## Li8TiP4 [P42mc, no. 105]
r2SCAN results
density ρ: 1.84 g/cm3
E_hull (compound itself excluded from the hull): -28 meV/atom
cohesive energy Ec: 3.26 eV atom⁻¹

## Th5Co2Pd13 (001) surface [C2/m, no. 12], no spin
r2SCAN results
vacuum work function: 4.22 eV

## In2MoO6 [C2/c]
r²SCAN+rVV10 results
formation energy: -1.99 eV atom⁻¹

## LaGaTe3 [P4/mmm, no. 123]
r²SCAN+rVV10 results
density ρ: 6.59 g/cm3
E_hull (compound itself excluded from the hull): 198 meV/atom
cohesive energy Ec: 3.91 eV atom⁻¹
DOS at EF: 0.38 per eV per atom
measured: LaGaTe3 (hexagonal): density = 6.41 g/cm³ (X-ray density)

## FeNb2O7 [P-1, no. 2]
r²SCAN+U+rVV10 results
density ρ: 5.02 g/cm3
E_hull (compound itself excluded from the hull): 44 meV/atom

## Co2MnSiO6 [P2/c]
r²SCAN+U results
maximum atomic magnetic moment μ_max: 4.10 μ_B
Js: 0.49 T
magnetic energy difference ΔE = E_other − EFM (lowest-energy other order): -6 meV per magnetic atom

## Sc2SbTe5 [C2/m, no. 12]
r²SCAN+rVV10 results
density ρ: 5.59 g/cm3
E_hull (compound itself excluded from the hull): 26 meV/atom
cohesive energy Ec: 3.88 eV atom⁻¹

## Sc3Pt3Si2 [Cmcm, no. 63]
r2SCAN results
density ρ: 9.24 g/cm3
E_hull (compound itself excluded from the hull): 78 meV/atom
cohesive energy Ec: 6.01 eV atom⁻¹
DOS at EF: 0.54 per eV per atom

## Mn2Fe2Co [R-3m, no. 166]
r2SCAN results
maximum atomic magnetic moment μ_max: 3.48 μ_B
Js: 2.66 T
modulus of the electron spin polarization P(EF): 42 %
magnetic energy difference ΔE = E_other − EFM (lowest-energy other order): 21 meV per magnetic atom

## Nb3Mn3ZnGeSi [P-6]
r2SCAN results
net magnetization: 0.93 μB/atom

## Cr3Mn3In2 [P4/mmm]
r2SCAN results
volume per atom: 15.9 Å3/atom

## Cu3H2Si4CO14 [P-1]
r²SCAN+U+rVV10 results
formation energy: -2.04 eV atom⁻¹

## Bi2Mn2O3Se2 [I4/mmm, no. 139]
r2SCAN results
formation energy: -1.20 eV atom⁻¹

## MoGeBi [I4/mmm, no. 139]
r²SCAN+rVV10 results
volume per atom: 21.6 Å3/atom

## CuTi2SbO6 [P31m, no. 157]
r2SCAN results
density ρ: 4.43 g/cm3
E_hull (compound itself excluded from the hull): 70 meV/atom
cohesive energy Ec: 5.66 eV atom⁻¹

## BaNi3Se4 [P-1, no. 2], no spin
r2SCAN results
volume per atom: 20.9 Å3/atom

## vanadium(II) phosphate [Cmce, no. 64]
r²SCAN+U results
shear modulus of elasticity: 86 GPa
modulus of elasticity in tension: 216 GPa

## FeCoRu2As8 [P2/m]
r2SCAN results
volume per atom: 16.1 Å3/atom

## scheelite-type YVO4 [I41/a]
HSE06 results
calculated bandgap energy: 4.40 eV
measured: YVO4 (zircon, I41/amd): band gap = 3.8 eV (single crystal, optical absorption and reflectance)

## CrWF7 [C2/c, no. 15]
r²SCAN+U+rVV10 results
volume per atom: 14.4 Å3/atom

## CsBPO4F [P213]
HSEsol results
formation energy: -2.67 eV atom⁻¹

## BiVO3 [Cc, no. 9]
r²SCAN+U results
shear modulus of elasticity: 62 GPa
modulus of elasticity in tension: 158 GPa

## ordered Ba0.5Sr0.5Ge2 (01-11) surface [P-3m1, no. 164]
r2SCAN results
γ_surf: 0.65 J m⁻²

## AuSn5Ge [P3m1, no. 156]
r2SCAN results
volume per atom: 30.8 Å3/atom